Simulation summary

At the PBE+D3(BJ) level, a 2D slab of InSbSeTe₂ (space group R3m, rhombohedral) (N = 2 layers) shows a mean distance to the nearest neighbour of 2.895 Å, a height between the outermost atoms of 16.68 Å and a mean spacing of the layers of 9.669 Å.
At the PBE level, a 2D slab of NbWS₄ (space group Pmmn, orthorhombic) (1-layer-thick film) shows a work function of 5.94 eV.
According to r²SCAN, the (110) surface plane of HfTiC₂ (space group P4/mmm, tetragonal) (4.5 Å slab) (remark: doubtful: it includes the strain energy of another functional's geometry) has a surface energy of 1.82 J/m².
At the PBE level, Al₄PAs₂Sb (space group R3m, rhombohedral) (remark: doubtful) shows a static dielectric constant of 12.0.
At the WC level, the (112̄0) surface plane of GaInAsBi (space group R3m, rhombohedral) (4.5 Å slab) shows an electron affinity of 3.76 eV.
At the HSE06 level, Mn incorporated on the Mo sublattice (site 2 of 2) in TiMo₃N₄ (space group P6̄m2, hexagonal) (1 out of 12) shows a net spin moment of the cell of 2.122 μB and a largest spin moment on one atom of 3.598 μB.
According to WC, the (110) surface of TiNbC2 (space group P4/mmm) (8.8 Å film) has a computed band gap of 0.00 eV.
According to PBEsol, the (110) surface plane of MgCdSe₂ (space group Pmn2₁, orthorhombic) (7.6 Å slab) has an ionization potential of 5.57 eV.
At the SevenNet-0 (machine-learned potential) level, rocksalt lanthanum arsenide (space group Fm3̄m, cubic) shows a volume of 29.5 Å³ per atom. Experimentally, LaAs (Fm-3m) has a volume of 28.72 Å³/atom (diffraction).
According to PBE+D3(BJ), Al2SbBi (space group P4mm) has a volume of 26.6 Å³ per atom.
At the r²SCAN+D3(BJ) level, Bi incorporated on the Te sublattice (site 3 of 8) in TiMo₃Te₈ (space group Pm, monoclinic) (with 6.25% bismuth) shows a density of states within about 0.4 eV of the Fermi level of 0.467 states/eV per atom.
According to HSE06, InAl₃As₂Sb₂ (space group Pm, monoclinic) has a computed band gap of 1.38 eV.
According to PBE, the (0001) surface of A-type Lu2O3 (space group P-3m1) (17.3 Å film) has a surface energy of 0.74 J/m².
According to PBE+D3(BJ), the (101̄0) surface plane of wurtzite boron phosphide (11.0 Å slab) (remark: doubtful: it includes the strain energy of another functional's geometry) has a surface energy of 1.92 J/m².
According to PBE, the (100) surface of PtNiSi (space group I-4m2) (7.8 Å film) has a work function of 4.98 eV.
At the LDA level, SnGeS₃Se (space group C2/m, monoclinic) shows a volume of 21.3 Å³ per atom.